First-principles data

DFT (r2SCAN) predicts that BaIr₂Zn₂ [No. 139] has a B0 of 104 GPa. DFT (r2SCAN) predicts that Zr₄Au₂C₃ [No. 164] has a crystal density of 9.45 g/cm³, an energy relative to competing phases of 61 meV atom⁻¹, a crystal binding energy relative to isolated atoms of 6.65 eV atom⁻¹ and a density of states at the Fermi level of 0.31 per eV per atom. DFT (PBEsol) predicts that KNa₂SbO₄ [No. 13] has a magnetic moment of 0.00 μB per atom. hybrid DFT (HSE06) gives CuMg₄Zn₁₂Be₂AlTe₂₀ [No. 82] a calculated band gap of 2.32 eV. r2SCAN+rVV10 gives Li₃Mg₃SbAs₂ [No. 44] a magnetic moment of 0.00 μB per atom. hybrid DFT (HSE06) gives silver chloride (AgCl) [No. 63] a calculated band gap of 2.55 eV. Experiment gives AgCl (Fm-3m) a band gap of 3.2 eV (298 K). RPBE gives the (110) surface plane of PtCd₄ [No. 229] a DFT-RPBE adsorption energy E_ads of H of -0.24 eV, an adsorption energy of OH calculated with the RPBE functional of 0.03 eV and an energy of adsorption of H minus that of OH using the Hammer–Hansen–Nørskov revised PBE (RPBE) functional of -0.27 eV. a fit to the RPA's screening (on r2SCAN's bands) predicts that In7AsP6 [R3] has a range-separation parameter of 1.18 Å⁻¹. hybrid DFT (HSE06) predicts that GeSi2O6 [P32] has a calculated minimum direct band gap of 6.57 eV. DFT (r2SCAN) predicts that a neutral N vacancy in CuTi35N36 [P4/mmm] has a change in net magnetic moment per vacancy of 0.00 μB. r2SCAN+rVV10 gives rhenium triiodide (ReI₃) [No. 59] (remark: the magnetic order is undecided) a magnetic moment of 0.25 μB per atom. DFT (r2SCAN) predicts that interstitial H in Ni3Rh [Pm-3m] has an E_bind (single H interstitial) of -0.12 eV, a volume change on inserting one H atom of 2.5 Å^3, a Δμ_tot of the cell upon incorporation of a single H atom of -0.14 μB and a decrease in total magnetic moment on adding one H atom of 0.14 μB. DFT (r2SCAN) gives the (010) surface plane of CsNbB₂O₆ [No. 31] a specific surface energy of 0.38 J m-2. DFT (r2SCAN) gives Ba3HfTi2N6 [C2/m] an E_f of -1.53 eV atom⁻¹. hybrid DFT (HSE06) gives RbCuZrS₃ [No. 63] a calculated minimum direct band gap of 1.50 eV and a bandgap calculated with spin–orbit coupling (SOC) of 1.50 eV. Experiment gives it a band gap of 1.44 eV (diffuse reflectance). DFT (r2SCAN) predicts that SrGe₄O₉ [No. 150] has a magnetic moment of 0.00 μB per atom. DFT (r2SCAN) gives Re₃CoSi₄ [No. 146] an E_f of -0.32 eV atom⁻¹. DFT (r2SCAN) predicts that NaCu₃Mn₄O₁₂ [No. 204] has a mass loss as O₂ in the first decomposition step of 1.3 %. DFT (r2SCAN) predicts that the (110) surface plane of Sc₃Ni₆Al₂ [No. 229] (NM calculation) has a specific surface energy of 1.81 J m-2. r2SCAN+rVV10 gives CuMg₂AlTe₄ [No. 7] a V/N of 30.1 Å³/atom. G0W0 from r2SCAN, with the vacuum from r2SCAN predicts that the (100) surface of Cs3BS3 [P21/c] has a depth of the G0W0 quasiparticle conduction band edge below the vacuum level of 0.18 eV and an IP (G0W0, most stable surface) of 4.75 eV. DFT (PBEsol) predicts that the point defect Heᵢ in Y₄Pt₂N [No. 227] has an E_bind (single He interstitial) of -1.80 eV, a volume change on inserting one He atom of 6.8 Å^3 and a Δμ_tot of the cell upon incorporation of a single He atom of 0.00 μB. DFT (r2SCAN) predicts that Pb₂ZnSi₂O₇ [No. 136] has a crystal density of 6.29 g/cm³, an energy relative to competing phases of 14 meV atom⁻¹ and a crystal binding energy relative to isolated atoms of 5.27 eV atom⁻¹. r2SCAN+rVV10 predicts that RbSeS [C2/c] has an E_f of -0.77 eV atom⁻¹. hybrid DFT (HSE06) predicts that Mg₂Sc₂Ti₂O₉ [No. 165] has an E_f of -3.24 eV atom⁻¹. DFT (r2SCAN) gives beryllium silicon nitride (BeSiN₂) [No. 115] a calculated minimum direct band gap of 4.23 eV. DFT (r2SCAN) predicts that HfNbSi₂SbS [No. 129] has a magnetic moment of 0.00 μB per atom. r2SCAN+D4 gives platinum ditelluride (PtTe₂) [No. 164] a layer exfoliation energy of 23.2 meV/Å² and an E_exf (no vdW term) of 6 meV/Å². DFT (r2SCAN) predicts that CsCu6O8 [P42/nmc] has a crystal density of 3.35 g/cm³, an energy relative to competing phases of 110 meV atom⁻¹ and a crystal binding energy relative to isolated atoms of 3.83 eV atom⁻¹. DFT (r2SCAN) predicts that Ca₃MoO₆ [No. 148] has an E_f of -2.95 eV atom⁻¹. spin-polarised G0W0 from r2SCAN gives Mn₂ScSbO₆ [No. 1] (start: r²SCAN) an energy of the lowest unoccupied d state above the CBM (G0W0 from r2SCAN) of 1.17 eV. DFT (r2SCAN) predicts that the (210) surface of Cu7S4 [P-43m] (remark: perhaps lowered by a distortion) has a specific surface energy of 0.34 J m-2.